First-principles data

Formula	Symmetry	System	observed	Method	Result
AuI2Li4N	Immm	-	-	PBEsol+U	theoretical lowest direct band-gap energy E_dir 0.936 eV
InB2As3	Imm2	on the lattice of GaB2As3	-	HSE06	theoretical lowest direct band-gap energy E_dir 0.717 eV
β-Cu2HgI4	I-42m	+1.5% uniaxial strain along [001]	Cu2HgI4 (I-42m): band gap = 1.96 eV (film, optical measurement)	GGA-PBEsol	theoretical lowest direct band-gap energy E_dir 0.575 eV
Cl4SSc4Se3	Fmm2	under biaxial strain of -2% in the (001) plane	-	HSE06+D3(BJ)	theoretical lowest direct band-gap energy E_dir 2.161 eV; E_strained − E_unstrained 8.721 meV/atom; mean in-plane stress (negative in compression) -3.097 GPa